Calculated properties

Formula  Symmetry  System  expt.  Theory  Result
MoWGe2Si2  P4/mmm  -  -  MACE-MPA-0 (machine-learned potential)  shear modulus (Hill average) 153.3 GPa; Young's modulus (Hill average) 367.1 GPa; elastic constant C11 409.0 GPa; elastic constant C12 122.7 GPa; elastic constant C13 89.69 GPa; elastic constant C33 396.9 GPa
Rh2AlCu3O6  C2/m  -  -  PET-OMAD-S (machine-learned potential)  shear modulus (Hill average) 56.22 GPa; Young's modulus (Hill average) 152.5 GPa; highest zone-centre vibration of the computed cell 694.7 cm⁻¹; energy of mixing from CuRhO2 and CuAlO2 in the R-3m structure 9.390 meV/atom; Poisson's ratio (Hill average) 0.356; longitudinal speed of sound in a polycrystal 6.204 km/s
HfSiC2  P3m1  -  -  PBEsol  shear modulus (Hill average) 61.35 GPa; Young's modulus (Hill average) 164.3 GPa; elastic constant C11 284.6 GPa; elastic constant C12 101.7 GPa; elastic constant C13 131.4 GPa
NaInSe2  R-3m  at 1 GPa  -  PBEsol  shear modulus (Hill average) 27.11 GPa; Young's modulus (Hill average) 68.14 GPa; elastic constant C11 95.09 GPa; elastic constant C12 32.91 GPa; elastic constant C13 26.59 GPa
cubic boron nitride  -  -  shear modulus 405 GPa (cubic, polycrystal, 298 K), Young's modulus 833 GPa (zincblende), C11 820 GPa, C12 190 GPa (cubic (c-BN)), C44 480 GPa (cubic)  PBEsol  shear modulus (Hill average) 388.2 GPa; Young's modulus (Hill average) 872.1 GPa; elastic constant C11 792.2 GPa; elastic constant C12 182.3 GPa; elastic constant C44 456.3 GPa
copper aluminium diselenide  R-3m  -  -  PBEsol  shear modulus (Hill average) 17.22 GPa; Young's modulus (Hill average) 47.49 GPa; elastic constant C11 91.68 GPa; elastic constant C12 29.32 GPa; elastic constant C13 39.32 GPa
CaSrO2  P4/mmm  -  -  LDA  shear modulus (Hill average) 72.68 GPa; Young's modulus (Hill average) 180.0 GPa; highest zone-centre vibration of the computed cell 388.5 cm⁻¹; energy of mixing from SrO and CaO in the Fm-3m structure 55.20 meV/atom; Poisson's ratio (Hill average) 0.238; longitudinal speed of sound in a polycrystal 6.866 km/s
SnNaAs  P63mc  -  -  PET-OMAD-S (machine-learned potential)  shear modulus (Hill average) 15.94 GPa; Young's modulus (Hill average) 40.15 GPa; elastic constant C11 58.76 GPa; elastic constant C12 16.55 GPa; elastic constant C13 15.88 GPa; elastic constant C33 40.30 GPa
Hf2CN  P4/mmm  -  -  PET-OMAD-S (machine-learned potential)  shear modulus (Hill average) 170.8 GPa; Young's modulus (Hill average) 416.2 GPa; elastic constant C11 464.9 GPa; elastic constant C12 178.5 GPa; elastic constant C13 93.17 GPa; elastic constant C33 557.1 GPa
zinc-blende cadmium(II) sulfide  F-43m  -  CdS (P63mc): Young's modulus 45 GPa, Poisson's ratio 0.364 (isotropic average of measured elastic constants); CdS (hexagonal, P63mc): shear modulus 15 GPa (293 K, polycrystal average from single-crystal data)  PET-OMAD-S (machine-learned potential)  shear modulus (Hill average) 16.51 GPa; Young's modulus (Hill average) 45.37 GPa; elastic constant C11 72.12 GPa; elastic constant C12 53.97 GPa; elastic constant C44 24.63 GPa; Poisson's ratio (Hill average) 0.374
Al4Sb3As  P-43m  -  -  PET-OMAD-S (machine-learned potential)  shear modulus (Hill average) 30.51 GPa; Young's modulus (Hill average) 77.12 GPa; highest zone-centre vibration of the computed cell 349.0 cm⁻¹; energy of mixing from AlAs and AlSb in the F-43m structure 17.43 meV/atom; Poisson's ratio (Hill average) 0.264; Vickers hardness (empirical estimate) 4.607 GPa
K3AuO  Pm-3m  -  -  PBEsol  shear modulus (Hill average) 12.71 GPa; Young's modulus (Hill average) 31.79 GPa; elastic constant C11 46.63 GPa; elastic constant C12 8.51 GPa; elastic constant C44 9.64 GPa